First-principles data

According to PBEsol, Rb₂PdF₆ (#225) (-2% biaxial strain parallel to (001)) (remark: without LO-TO splitting) has an ω_max(Γ) of 593 cm⁻¹.

In the lab, CoSi2 (Fm-3m) shows a volume of 12.87 Å³/atom (diffraction). According to PBEsol, fluorite-type cobalt disilicide has an average volume per atom of 12.6 A^3/atom.

At the r²SCAN level, KBiHf₂O₆ (#225) (remark: doubtful: it includes the strain energy of another functional's geometry) shows a heat of formation of -2.81 eV per atom.

According to PBEsol, YPdCd (#216) has an average band velocity magnitude at EF of 5.205 10⁵ m/s.

When RuO2 (P42/mnm) is measured, the volume is 10.45 Å³/atom (diffraction). According to PET-MAD-S 1.6 (machine-learned potential), rutile ruthenium oxide has an average volume per atom of 10.4 A^3/atom.

According to PBE, PtAgCuIn (#47) has a calculated density of 12.03 g cm⁻³, a mean distance to the closest neighbouring atom of 2.807 angstrom, an a-axis lattice constant of 3.957 angstrom, a cell length b of 3.982 angstrom, a c of 4.215 angstrom and a mean distance d_avg of the 12 nearest atoms from the In site of 2.866 angstrom.

At the PBEsol level, ScYAl2O6 (I-42m) shows a heat of formation of -3.32 eV per atom.

According to PBE+D3(BJ), In2Ga2Se3Te (P3m1) (+0.5% biaxial strain in the (0001) plane) has an a-axis lattice constant of 3.985 angstrom, a c of 16.55 angstrom, a calculated density of 5.351 g cm⁻³, a mean distance to the closest neighbouring atom of 2.609 angstrom, a shortest Te–X distance (X in the first shell) of 2.795 angstrom and a longest Te bond length in the first coordination shell of 2.795 angstrom.

According to PBE, ordered Na₀.₅Li₀.₅Ta₀.₅Nb₀.₅O₃ (#146) ([0001] axis strained by +3.6%, remaining dimensions unchanged) (remark: doubtful) has a direction-averaged hole mass mh (harmonic mean) of 3.663 mₑ.

According to HSE06, Sb₃As (#166) has a calculated band gap of 0.00 eV.

According to PET-OMat-S+D3(BJ) (machine-learned potential), HfSi5N8 (I-4) has a c11 of 189.9 GPa, a c12 of 347.3 GPa, a c13 of 181.9 GPa, a c33 of 255.5 GPa and a c44 of 119.9 GPa.

At the PBEsol level, LiCaP (#189) (+2% biaxial strain parallel to (0001)) shows an a-axis lattice constant of 7.047 angstrom, a c of 4.073 angstrom, a calculated density of 2.218 g cm⁻³, a mean distance to the closest neighbouring atom of 2.758 angstrom, a shortest Li–X distance (X in the first shell) of 2.626 angstrom and a longest Li bond length in the first coordination shell of 3.277 angstrom.